DFT (PBEsol) predicts that a vanadium-for-titanium substitution in HfTiSi$_{2}$ [R$\bar{3}$m, rhombohedral] (1 in 8) has a lattice parameter along the a axis of 3.779 Å, a lattice constant c of 16.51 Å, an average bond length at the dopant site (6 nearest neighbors) of 2.466 Å and a ΔV/V (per-atom volumes) of -0.833 %.
DFT (PBE) gives Cd$_{2}$Be$_{2}$S$_{3}$Te [P3m1, trigonal] a lattice parameter along the a axis of 3.903 Å and a lattice constant c of 13.34 Å.
DFT (PBEsol) predicts that Bi2Ti4O11 [C2/m] has a lattice parameter along the a axis of 14.68 Å, a b of 3.769 Å, a lattice constant c of 10.14 Å and an interaxial angle β in the conventional cell of 132.8 degrees.
r²SCAN+D3(BJ) gives I substituting for Te in PtTe2 [P-3m1] (1 in 18) a lattice parameter along the a axis of 4.038 Å, a lattice constant c of 5.348 Å, an average bond length at the dopant site (3 nearest neighbors) of 2.851 Å and a ΔV/V (per-atom volumes) of 1.380 %.
DFT (PBEsol) gives a thin (110)-oriented layer of FePt (about 8 Å thick) a lattice parameter along the a axis of 3.720 Å, a b of 3.795 Å, a mean NN distance of 2.614 Å and a geometric thickness (center to center of the outermost atoms) of 5.648 Å.
rVV10 predicts that GeSiC$_{2}$ [P$\bar{6}$m2, hexagonal] has a lattice parameter along the a axis of 3.182 Å, a lattice constant c of 7.176 Å, a mass density of 3.293 g cm⁻³, a mean NN distance of 1.837 Å and an avg. distance from Ge to its 3 NNs of 1.837 Å.
DFT (PBEsol) gives HfGeO$_{4}$ [I4$_{1}$/a, tetragonal] a lattice parameter along the a axis of 4.843 Å, a lattice constant c of 10.44 Å, a mass density of 8.551 g cm⁻³ and an avg. distance from Hf to its 8 NNs of 2.176 Å. When it is measured, a = 4.85, c = 10.5 Å (scheelite).
DFT (PBE) predicts that SnTiO4 [I41md] has a lattice parameter along the a axis of 6.703 Å, a lattice constant c of 6.235 Å, a mass density of 5.466 g cm⁻³, a mean NN distance of 1.984 Å and a separation of the closest pair of atoms of 1.961 Å.
r2SCAN meta-GGA predicts that δ′-NbN [P63/mmc] has a lattice parameter along the a axis of 2.969 Å and a lattice constant c of 5.582 Å. Experimentally, it has a = 2.968, c = 5.549 Å (δ', anti-NiAs type, 298 K).
DFT (PBEsol) predicts that Li4Au2SiSn [R3m] has a lattice parameter along the a axis of 4.412 Å and a lattice constant c of 21.76 Å.
DFT (PBEsol) predicts that N$_{\mathrm{O}}$ in LiNbO3-type LiTaO$_{3}$ (16.7% N) has a lattice parameter along the a axis of 5.182 Å, a lattice constant c of 13.90 Å, an average bond length at the dopant site (4 nearest neighbors) of 2.148 Å and a ΔV/V (per-atom volumes) of 2.388 %.
DFT (PBE) predicts that TiO$_{2}$(B) [C2/m, monoclinic] has a lattice parameter along the a axis of 12.27 Å, a b of 3.755 Å, a lattice constant c of 6.625 Å, a mass density of 3.634 g cm⁻³, a mean NN distance of 1.861 Å and an interaxial angle β in the conventional cell of 107.0 degrees. Experimentally, TiO2 (C2/m) has a = 12.197, b = 3.754, c = 6.535 Å (on the paper's own axes) and a density of 3.73 g/cm³ (TiO2(B), monoclinic).
r2SCAN meta-GGA predicts that Zr$_{3}$Sn$_{3}$N$_{8}$ [R$\bar{3}$m, rhombohedral] has a lattice parameter along the a axis of 6.423 Å and a lattice constant c of 15.86 Å.
r2SCAN meta-GGA predicts that Cu$_{\mathrm{Ni}}$ (next to 4 Mn and 8 Ni) in Mn$_{2}$PtNi$_{5}$ [P4/mmm, tetragonal] (5% Cu) has a lattice parameter along the a axis of 3.649 Å, a lattice constant c of 7.172 Å, an average bond length at the dopant site (12 nearest neighbors) of 2.542 Å and a ΔV/V (per-atom volumes) of 0.319 %.
DFT (PBEsol) gives P$_{\mathrm{Ge}}$ (site 6 of 6) in SnSi$_{2}$Ge$_{3}$ [Cm, monoclinic] (4.17% P) a lattice parameter along the a axis of 17.65 Å, a b of 4.045 Å, a lattice constant c of 8.100 Å, an average bond length at the dopant site (4 nearest neighbors) of 2.446 Å and a ΔV/V (per-atom volumes) of -0.176 %.
r²SCAN+D3(BJ) gives S$_{\mathrm{Te}}$ (next to 3 Ta) in TaWSe$_{2}$Te$_{2}$ [P3m1, trigonal] (1 in 8) a lattice parameter along the a axis of 3.472 Å, a lattice constant c of 13.49 Å, an average bond length at the dopant site (3 nearest neighbors) of 2.432 Å and a ΔV/V (per-atom volumes) of -1.444 %.
DFT (PBEsol) predicts that Al$_{\mathrm{Sn}}$ in Ag$_{2}$InSn [P4/mmm, tetragonal] (12.5% Al) has a lattice parameter along the a axis of 4.356 Å, a lattice constant c of 4.234 Å, an average bond length at the dopant site (12 nearest neighbors) of 2.958 Å and a ΔV/V (per-atom volumes) of -1.327 %.
DFT (PBEsol) gives Sr$_{2}$GaVO$_{6}$ [Fm$\bar{3}$m, cubic] a lattice parameter along the a axis of 7.683 Å.
DFT (PBE) predicts that Cu [Fm$\bar{3}$m, cubic] has a lattice parameter along the a axis of 3.641 Å, a mass density of 8.747 g cm⁻³, a mean NN distance of 2.574 Å and a separation of the closest pair of atoms of 2.574 Å. Measurements on it find a = 3.61 Å (fcc, 298 K) and a density of 8.93 g/cm³ (fcc).
DFT (PBEsol) predicts that Cd$_{\mathrm{Li}}$ in KLiSe [P4/nmm, tetragonal] (1 in 16) has a lattice parameter along the a axis of 4.473 Å, a lattice constant c of 7.275 Å, an average bond length at the dopant site (4 nearest neighbors) of 2.806 Å and a ΔV/V (per-atom volumes) of 2.139 %.
DFT (PBEsol) gives B substituting for N (site 1 of 3) in Hf4N3 [R3m] (8.33% B) a lattice parameter along the a axis of 3.182 Å, a lattice constant c of 31.48 Å, an average bond length at the dopant site (6 nearest neighbors) of 2.279 Å and a ΔV/V (per-atom volumes) of 1.299 %.
DFT (PBE) predicts that As substituting for Se in a sheet of BiSbSeTe2 (1 in 4) has a lattice parameter along the a axis of 4.257 Å, a b of 7.429 Å, a geometric thickness (center to center of the outermost atoms) of 7.219 Å, an average bond length at the dopant site (6 nearest neighbors) of 3.020 Å and a per-atom area change ΔA/A$_{0}$ of -0.598 %.
PBE+D3(BJ) predicts that Se substituting for S in orthorhombic SiS2 [Ibam] (1 in 24) has a lattice parameter along the a axis of 5.404 Å, a b of 9.567 Å, a lattice constant c of 5.532 Å, an average bond length at the dopant site (2 nearest neighbors) of 2.283 Å and a ΔV/V (per-atom volumes) of 0.708 %.
DFT (PBEsol) predicts that Si$_{2}$CGe [P3m1, trigonal] has a lattice parameter along the a axis of 3.482 Å, a lattice constant c of 11.80 Å, a mass density of 3.775 g cm⁻³, a mean NN distance of 2.038 Å and a separation of the closest pair of atoms of 1.881 Å.